DFT results

Within PBE, ordered Sn$_{0.1}$Si$_{0.9}$ (I$\bar{4}$m2) (in the unit cell of GeSi$_{9}$) is found to have an incompressibility of 99 GPa.

Within PBE, diamond-cubic Ge (Fd-3m) is found to have an incompressibility of 59 GPa. Experiment gives it a bulk modulus of 75 GPa (diamond, 300 K).

rhombohedral AlF$_{3}$ was studied in PBEsol, where its incompressibility equals 38 GPa. As measured, AlF3 (R-3c) has a bulk modulus of 53.06 GPa (powder, 295 K, diamond-anvil X-ray diffraction).

Within MACE-MPA-0 (machine-learned potential), ScNbO$_{4}$ (P2$_{1}$) is found to have an incompressibility of 192 GPa.

Within PET-OMat-S (machine-learned potential), HfMn$_{6}$Sn$_{4}$Ge$_{2}$ (P6/mmm) is found to have an incompressibility of 100 GPa.

Within PET-OMAD-S (machine-learned potential), GaAl2As3 (Cc) is found to have an incompressibility of 66 GPa.

Within LDA, hexagonal Na$_{3}$Sb (P6$_{3}$/mmc) is found to have an incompressibility of 23 GPa.

WMoN2 (P3m1) was studied in MACE-MPA-0 (machine-learned potential), where its incompressibility equals 203 GPa.

B$_{6}$N$_{5}$As (Cm) was studied in PBEsol, where its incompressibility equals 296 GPa.

Hf5B4N (R-3m) was studied in MACE-MPA-0 (machine-learned potential), where its incompressibility equals 180 GPa.

CaCuSe$_{2}$ (P4/mmm) was studied in WC, where its incompressibility equals 59 GPa.

S (P3$_{1}$21) was studied in PBE, where its incompressibility equals 7 GPa. When S (orthorhombic, Fddd) is measured, the bulk modulus is 7.7 GPa.